Simulation summary

r²SCAN run on B2 MnNi (space group Pm-3m) finished: V/N = 12 Å³/atom; vs measured: volume 13.23 Å³/atom (diffraction)
rev-vdW-DF2 run on hexagonal Mo2WNbSe8 (space group P-6m2, hexagonal), +0.75% uniaxial strain parallel to [1-100] finished: V/N = 21 Å³/atom
DFT-LDA run on cubic diamond (C) finished: V/N = 6 Å³/atom; vs measured: volume 5.67 Å³/atom (303 K, diffraction)
GGA-PBEsol run on tetragonal GaPd5As (space group P4/mmm, tetragonal), -1% uniaxial strain parallel to [110] finished: V/N = 15 Å³/atom
DFT-LDA run on rhombohedral Sc2Se2Te (space group R3m, rhombohedral), (0001)-plane biaxial strain: -1.5% finished: V/N = 24 Å³/atom
GGA-PBE run on orthorhombic CuK2As (space group Cmcm, orthorhombic), at 4.5 GPa finished: V/N = 25 Å³/atom
PET-OMat-S (machine-learned potential) run on trigonal Sn3SeTe2 (space group P-3m1, trigonal) finished: V/N = 31 Å³/atom
SevenNet-l3i5+D3(BJ) (machine-learned potential) run on orthorhombic GeSiO4 (space group Cmmm, orthorhombic) finished: V/N = 9 Å³/atom
WC run on orthorhombic ZnMg3O4 (space group Cmmm, orthorhombic) finished: V/N = 10 Å³/atom
MACE-MPA-0 (machine-learned potential) run on hexagonal SnSiO4 (space group P6_3, hexagonal), (0001)-plane biaxial strain: -1% finished: V/N = 19 Å³/atom
GGA-PBE run on tetragonal PbSnTl2I6 (space group P4/mmm, tetragonal) finished: V/N = 50 Å³/atom
GGA-PBEsol run on cubic HScO2 (space group Pa-3, cubic) finished: V/N = 9 Å³/atom
GGA-PBEsol run on ZrMoN2 (space group R-3m) finished: V/N = 11 Å³/atom
SevenNet-l3i5 (machine-learned potential) run on In2NiSn (space group P3m1) finished: V/N = 22 Å³/atom
r²SCAN run on cubic PbSnCa2O6 (space group Fm-3m, cubic) finished: V/N = 14 Å³/atom
rev-vdW-DF2 run on orthorhombic WO2Br2 (space group Pmma, orthorhombic), +1% uniaxial strain parallel to [100] finished: V/N = 25 Å³/atom
GGA-PBE run on monoclinic TiCrCN (space group Cm, monoclinic) finished: V/N = 9 Å³/atom
r²SCAN run on cubic Sb2Si2O7 (space group Fd-3m, cubic) finished: V/N = 10 Å³/atom
r²SCAN run on 2H-AlCuO2 finished: V/N = 10 Å³/atom; vs measured: volume 9.99 Å³/atom (diffraction)
DFT-LDA run on 4H-SiC finished: V/N = 10 Å³/atom; vs measured: SiC (R3m): volume 10.35 Å³/atom (diffraction)
r²SCAN run on tetragonal Ti2ZrN2O (space group I4mm, tetragonal), (100)-plane biaxial strain: +0.5% finished: V/N = 11 Å³/atom
MACE-MPA-0+D3(BJ) (machine-learned potential) run on tetragonal perovskite SnSrO3 finished: V/N = 13 Å³/atom; vs measured: SnSrO3 (Pnma): volume 13.13 Å³/atom (diffraction)
PET-MAD-S 1.6 (machine-learned potential) run on monoclinic Sn3GeSi2N8 (space group Pm, monoclinic) finished: V/N = 14 Å³/atom
GGA-PBEsol run on Mn2STe (space group R-3m) finished: V/N = 18 Å³/atom